At the PBEsol level, As3Ca2In3 in #99 shows a volume per atom of 23 Å^3/atom.
At the PET-OMAD-S (machine-learned potential) level, Si5Sn7 in #156 ((0001) biaxial strain, ε_∥ = -3%, ε_⊥ = 0) shows a strain energy per atom of 20.30 meV atom⁻¹ and a mean biaxial stress (tension positive) of -4.122 GPa.
At the r2SCAN level, Si-XII shows a volume per atom of 18 Å^3/atom. Experiment gives Si (Fd-3m) a volume of 20.02 Å³/atom (298 K, diffraction).
According to r2SCAN, cubic BaO3Zr (remark: doubtful) has a direction-averaged hole mass m_h (harmonic mean) of 1.221 m₀.
According to PBE+D3(BJ), S4Se2Sn3 in #164 has an a-axis length of 3.726 angstrom, a unit cell dimension c of 17.62 angstrom, a crystallographic density D_x of 5.033 g/cc and a mean nearest-neighbor separation of 2.632 angstrom.
According to PBEsol, Cu4S2SeTe in P3m1 has a volume per atom of 19 Å^3/atom.
At the rev-vdW-DF2 level, rock salt GeTe shows a VRH Poisson's ratio of 0.175, a longitudinal sound speed in the polycrystalline material of 4.108 km/s, a transverse wave speed c_T in a polycrystalline solid of 2.579 km/s and an elastic Debye temperature θ_D of 278.4 K. When GeTe (R3m) is measured, the longitudinal speed of sound is 2.98 km/s (polycrystal, 300 K, resonant ultrasound) and the transverse speed of sound is 1.8 km/s (polycrystal, resonant ultrasound spectroscopy). When GeTe (rhombohedral, R3m) is measured, the Poisson's ratio is 0.25 (ceramic, 300 K, derived from ultrasonic sound velocities) and the Debye temperature is 215.3 K (ceramic, 300 K, from elastic constants, derived from ultrasonic sound velocities).
At the rSCAN level, GeP2Pb in #160 shows a calculated minimum vertical band gap of 0.557 eV.
At the r2SCAN level, a sheet of SnHgSe2 (remark: doubtful) shows a conduction band minimum below the vacuum level of 4.2 eV.
At the PBE level, NaGdO2 in I41/amd (+3% biaxial strain in the (001) plane) (remark: without LO-TO splitting) shows a highest Γ-point phonon frequency of 409 cm⁻¹.
According to PBE+U, CsMn3MoO9 in #188 has an a-axis length of 7.508 angstrom and a unit cell dimension c of 10.11 angstrom.
At the PBE level, cubic double perovskite Ba2NbO6Y (-0.75% [111] uniaxial strain) shows a strain energy per atom of 0.516 meV atom⁻¹ and a uniaxial stress (+ tensile, − compressive) of -1.285 GPa.
According to rVV10, beta-FeSe in #129 (remark: not the ground state; doubtful) has a DOS within ~0.2 eV of E_F of 0.795 states/eV per atom and an average v_F of 2.382 10⁵ m/s.
According to WC, LiHNb2O6 in R3 (at 1.5 GPa) has a volume per atom of 10 Å^3/atom.
At the LDA level, Fe2Mn in #164 (biaxial ε_∥ = -3%, (0001) plane) shows an a-axis length of 2.329 angstrom, a unit cell dimension c of 5.973 angstrom, a crystallographic density D_x of 9.864 g/cc, a mean nearest-neighbor separation of 2.329 angstrom, a min. Mn–1NN distance of 2.329 angstrom and a d_max from Mn to its first coordination shell of 2.403 angstrom.
According to r2SCAN, a two-dimensional crystal of HfS2Se6Sn3 (isotropic in-plane strain of +0.75%) has a conduction band minimum below the vacuum level of 5.9 eV.
According to LDA, GeSi2 in P-3m1 has a volume per atom of 20 Å^3/atom.
At the LDA level, SiGe5C2 in P3m1 (remark: doubtful: it includes the strain energy of another functional's geometry) shows a formation energy per atom of 0.5 eV/atom.
At the WC level, LaLiSb2 in #129 (biaxial ε_∥ = -1.5%, (001) plane) (remark: doubtful) shows a DOS within ~0.2 eV of E_F of 0.166 states/eV per atom.
At the PBE level, B1 CHf (biaxial ε_∥ = +1.5%, (110) plane) shows a DOS within ~0.2 eV of E_F of 0.142 states/eV per atom, a strain energy per atom of 8.537 meV atom⁻¹ and a mean biaxial stress (tension positive) of 7.596 GPa.
At the PBEsol level, AlAs2Ga4InP4 in #8 (biaxial ε_∥ = -2%, (100) plane) shows a volume per atom of 21 Å^3/atom.
At the PET-OMat-S (machine-learned potential) level, La2Pb in #194 shows a formation energy per atom of -0.5 eV/atom.
At the GFN1-xTB (tight binding) level, ordered Si0.5Ge0.5 in #164 ((0001) biaxial strain, ε_∥ = +4.5%, ε_⊥ = 0) shows a strain energy per atom of 45.43 meV atom⁻¹ and a mean biaxial stress (tension positive) of 5.905 GPa.
At the MACE-MPA-0 (machine-learned potential) level, Ag3Au3Sn2 in #187 shows a softest optical mode frequency at q = 0 (negative if unstable) of 28.64 cm⁻¹.
According to HSE03, Ba2O6TiZr in #123 has a calculated band gap of 3.5 eV. Measurements on Ba2O6TiZr (alloy, Pm-3m) find a band gap of 3.3 eV (diffuse reflectance).
At the PBEsol level, Ni4GeSi3 in R3 shows a formation energy per atom of -0.4 eV/atom.
At the PBE level, MgCdSn2O6 in R3 (+2% biaxial strain in the (0001) plane) shows an effective mass of electrons of 0.21 m₀.
According to SevenNet-0 (machine-learned potential), Ba2SrTi3O9 in Pmm2 has a volume per atom of 13 Å^3/atom.
According to MACE-MPA-0 (machine-learned potential), Fe3Rh in R-3m has a bulk modulus K of 193 GPa.
At the GW (G0W0@PBE) level, InBP2 in P-4m2 shows a calculated band gap of 0.6 eV.
According to HSE06@PBE, AlIn5P6 in #115 (-1.2% [001] uniaxial strain) has a calculated band gap of 1.5 eV.
According to vdW-DF-cx, ordered W0.5Mo0.5O3 in #99 (remark: without LO-TO splitting) has a highest Γ-point phonon frequency of 1009 cm⁻¹.